Compound, Symmetry, Case, experimental value, Method, Remark, Result
8H-SiC, -, -, "SiC (8-layer polytype, P63mc): size of the birefringence 0.0377 (doped, at 584 nm, interference fringes in a prism); SiC (hexagonal, P63mc): refractive index 2.68 (single crystal, at 495.9 nm, 298 K)", "an independent-particle absorption spectrum (r2SCAN+rVV10, shifted to HSE06's gap)", -, calculated height of the onset of absorption above the band gap 1.71 eV; birefringence at 589 nm 0.034; refractive index at 589 nm 2.57
Pb2O3, P21/c, -, volume 15.28 Å³/atom (diffraction), r²SCAN, -, volume 15.6 Å³ per atom
Sr2As2O7, C2/m, (110) surface, -, r²SCAN, -, surface energy 0.59 J/m²
Ni3Sn, P63/mmc, -, -, r²SCAN, -, net magnetic moment 0.00 μB per atom
SnNbTi2N, Cmcm, -, -, r²SCAN, -, bulk modulus 157 GPa
Zr5Au3, P4/mmm, -, -, r²SCAN, -, density 10.43 g/cm³; energy above competing phases 25 meV/atom; cohesive energy 5.28 eV/atom; states at Fermi level 0.62 per eV per atom
NbSe5, P-1, -, -, vdW-DF3-opt2, -, net magnetic moment 0.00 μB per atom
Y2CSe, P63/mmc, "temperature: 600, bands: hse06, carriers: electrons, doping: 19", -, "strained cells' levels (r2SCAN, without spin-orbit coupling)", -, electrons' deformation potential 4.4 eV
CrLiP2O7, C2, -, -, r2SCAN+U, without scattering by spins, lattice thermal conductivity along a at 300 K by the Boltzmann equation in r2SCAN+U 3.34 W/(m K); lattice thermal conductivity along b at 300 K by the Boltzmann equation in r2SCAN+U 2.58 W/(m K); lattice thermal conductivity along c at 300 K by the Boltzmann equation in r2SCAN+U 4.11 W/(m K); lattice thermal conductivity in its best direction at 300 K by the Boltzmann equation in r2SCAN+U 4.23 W/(m K); mean lattice thermal conductivity with one isotope of each element at 300 K by the Boltzmann equation in r2SCAN+U 3.28 W/(m K)
ZnCaGe, P63/mmc, -, -, r²SCAN, -, resistivity at 300 K 61.7 μΩ cm
zircon-type VYO4, -, -, -, PBE0, -, net magnetic moment 0.00 μB per atom
AgNbZr, P4/nmm, -, -, r²SCAN, -, bulk modulus 130 GPa
CuBa2Li, P63/mmc, -, -, GGA-PBEsol, -, resistivity at 300 K 65.7 μΩ cm
rhombohedral Sb2Te3, R-3m, -, -, "AMSET without the carriers' screening of phonons (r2SCAN's bands fitted to HSE06's, with spin-orbit coupling)", -, Seebeck coefficient with 10¹⁹ holes per cm³ at 600 K by AMSET 247 μV/K; rate at which polar phonons scatter holes in the pure crystal at 600 K 55.9 per ps; share of polar phonons in the pure crystal's scattering of holes at 600 K 85 %
ZrTe4, P4/mcc, temperature: 600, -, HSE, -, share of the heat-carrying phonons' scattering that is by four-phonon collisions at 600 K by the Boltzmann equation in HSE06 6.5 %; free path beyond which half of the heat is carried at 600 K by the Boltzmann equation in HSE06 27.7 nm
CuMg3Sc4, P4/mmm, (110) surface, -, r²SCAN, -, work function 3.46 eV
Sr2CuTeO6, I4/m, (101) surface, -, r²SCAN, perhaps lowered by a distortion, surface energy 1.34 J/m²
HgZn2Te3, Imm2, -, -, r²SCAN, -, density 6.46 g/cm³; energy above competing phases 6 meV/atom; cohesive energy 2.14 eV/atom
Nb2ScB6, P6/mmm, (11-21) surface, -, r²SCAN, -, surface energy 2.53 J/m²
CrNaRb2Cl6, Fm-3m, -, -, HSE06 with independent particles, -, Abbe number on HSE06's bands 28.4; electronic permittivity by independent particles on HSE06's bands 2.89; absorption coefficient at 193 nm on HSE06's bands 57.49 per μm
AlZnSc, Immm, -, -, r²SCAN, -, formation energy -0.47 eV per atom
VCaSi2O6, C2/c, -, -, r2SCAN+U, -, volume 11.3 Å³ per atom
Fe8Si, C2/m, (111) surface, -, r²SCAN, -, surface energy 2.55 J/m²
Tb2PbTe, I41/amd, -, -, r²SCAN, "without scattering by electrons; metallic, and in good metals electrons carry most of the heat; the lattice part leaves out scattering by electrons, so may be too high", lattice thermal conductivity along a at 300 K by the Boltzmann equation in r2SCAN 15.61 W/(m K); lattice thermal conductivity along b at 300 K by the Boltzmann equation in r2SCAN 15.61 W/(m K); lattice thermal conductivity along c at 300 K by the Boltzmann equation in r2SCAN 10.16 W/(m K); mean lattice thermal conductivity with one isotope of each element at 300 K by the Boltzmann equation in r2SCAN 13.92 W/(m K); lattice thermal conductivity in its best direction at 300 K by the Boltzmann equation in r2SCAN 15.61 W/(m K)